According to PET-OMat-S (machine-learned potential), InAu2Sb [R-3m] (+2.4% uniaxial strain along [1-100], other dimensions held) (remark: doubtful: it relaxed to a cell whose proportions differ from the given one's by over 8%) has a minimum optical phonon frequency ω_min at the Γ point (imaginary modes negative) of 63.09 cm⁻¹. At the PET-OMat-S+D3(BJ) (machine-learned potential) level, trirutile-type MgBi2O6 ([001] axis strained uniaxially by +1%) (remark: without LO-TO splitting) shows a highest Γ-point phonon frequency of 640 cm⁻¹. At the GGA-PBEsol level, ScAuGe [F-43m] shows a V/N of 19.8 Å^3/atom. When ScAuGe (P63mc) is measured, the volume is 18.34 Å³/atom (diffraction). According to rSCAN, Nb3SeS8 [C2/m] (remark: doubtful: it includes the strain energy of another functional's geometry) has an energy of mixing ΔE_mix (reference states: SeS2 and NbS2, both in space group C2) of 117.4 meV per atom. At the HSE06 level, Mg3GaN3 [P4/mmm] shows a V/N of 12.0 Å^3/atom. According to GGA-PBEsol, MgZn2O3 [I-4m2] (+1% biaxial strain in the (001) plane) has a computed lowest direct bandgap of 1.401 eV. As measured, MgZn2O3 (alloy, P63mc) has a band gap of 3.99 eV (film, optical transmission). According to r²SCAN, V2GaC [R3m] (on the lattice of Ta2GaC) has a mean distance to the closest neighbouring atom of 2.293 Å and a mean distance between the vanadium site and the 3 closest atoms of 2.084 Å. At the r²SCAN level, Ti8LiPtCu2 [C2/m] shows an average bond length from Li to its 12 closest atoms of 2.797 Å and an average bond length from Pt to its 12 closest atoms of 2.807 Å. According to r²SCAN, ZnNi2In [Pmm2] (fixed ZnPt2In cell) (remark: without LO-TO splitting) has a highest Γ-point phonon frequency of 155 cm⁻¹. At the r2SCAN+rVV10 level, Hf3MoSSe5Te2 [Pm] shows a computed band gap of 0.00 eV. According to r²SCAN, PdAg [Pmmn] has a V/N of 16.1 Å^3/atom. At the GGA-PBEsol level, PdIn2 [P4/mmm] shows a room-temperature resistivity of 10.9 μΩ·cm. At the MACE-MPA-0+D3(BJ) (machine-learned potential) level, NaAg3HfS4 [P-43m] (+3.38% shear strain between [001] and [110]) shows an E_strained − E_unstrained of 0.842 meV per atom and a shear stress of 0.325 GPa. At the DSH level, AgK2Rb2F5 [C2/m] shows a computed lowest direct bandgap of 8.650 eV. At the HSE06+D3(BJ) level, Ta2NbPtS8 [Pmm2] shows a minimum optical phonon frequency ω_min at the Γ point (imaginary modes negative) of 21.99 cm⁻¹. At the GGA-PBEsol level, SrAg2S2 [P-3m1] shows a c13 of 44.79 GPa, a c33 of 103.3 GPa, a c44 of 22.40 GPa, a Hill-averaged Poisson ratio of 0.323, a polycrystalline longitudinal sound velocity of 4.206 km/s and a S-wave velocity of the polycrystalline material of 2.151 km/s.